Within HSE, Rb2KZrOF5 [I4mm] is found to have a calculated minimum vertical gap between the valence and conduction bands of 6.32 eV.
Within HSE, α-magnesium bismuthide [#164] is found to have a calculated minimum vertical gap between the valence and conduction bands of 0.37 eV.
orthorhombic ordered Cs0.2Li0.8Cl [#26] was studied in HSE, where its calculated minimum vertical gap between the valence and conduction bands equals 6.75 eV.
orthorhombic GaCl (gallium monochloride) [#63] was studied in r²SCAN+rVV10, where its calculated minimum vertical gap between the valence and conduction bands equals 1.90 eV.
Within HSE, alpha-KHF2 [I4/mcm] is found to have a calculated minimum vertical gap between the valence and conduction bands of 9.53 eV.
cubic CsTlO [#216] was studied in r²SCAN+rVV10, where its calculated minimum vertical gap between the valence and conduction bands equals 1.74 eV.
orthorhombic MoO3 (molybdenum(VI) oxide) [#26] was studied in r²SCAN+rVV10, where its calculated minimum vertical gap between the valence and conduction bands equals 2.62 eV. When MoO3 (orthorhombic alpha-MoO3, Pnma) is measured, the smallest direct gap is 3.2 eV (nanostructure, diffuse reflectance spectroscopy).
tetragonal AgCu2NbSe4 [#111] was studied in HSE, where its calculated minimum vertical gap between the valence and conduction bands equals 2.70 eV.